First-principles data

Rb₃YBr₆ (R3̄, rhombohedral) by HSE06 (remark: without LO-TO splitting) => top optical phonon 183 cm⁻¹
Na₂PbGeCl₆ (R3, rhombohedral) by MACE-MPA-0 (machine-learned potential) => volume 29.2 Å³ per atom
V3S2 (I4/mmm) by rVV10 => elastic constant C33 65.84 GPa, elastic constant C44 15.61 GPa, Poisson's ratio (Hill average) 0.245
MgTiRhTl (F4̄3m, cubic) by r2SCAN => mean electron mass 1.25 electron masses
TaZrC₂ (R3m, rhombohedral) by PBEsol => energy of formation -0.58 eV per atom
KNa₂H₃ (Immm, orthorhombic) by LDA (remark: without LO-TO splitting) => top optical phonon 990 cm⁻¹
Hf₃SnO₈ (I4̄2m, tetragonal) by PBEsol => static permittivity 78.5 [observed: Hf3SnO8 (alloy, Pbcn): static permittivity = 13 (dielectric measurement)]
L12 TiIr3 (Pm-3m) by HSE12s => lowest optical phonon at the zone centre (negative if imaginary) 136.0 cm⁻¹
PNO₂Br₆ (C2/m, monoclinic) by optB88-vdW => volume 23.2 Å³ per atom
Ir₅Pt₃ (P4/mmm, tetragonal), P = 5 GPa by PBEsol => volume 14.2 Å³ per atom
Si3C (Pmn21), -1% biaxial strain in the (100) plane by MS-B86bl => density of states within about 0.2 eV of the Fermi level 0.055 states/eV per atom, energy relative to the unstrained cell 3.306 meV/atom, mean in-plane stress, positive in tension -3.533 GPa
VAu₇ (Fm3̄m, cubic) by PET-OMat-S (machine-learned potential) => lowest optical phonon at the zone centre (negative if imaginary) 43.78 cm⁻¹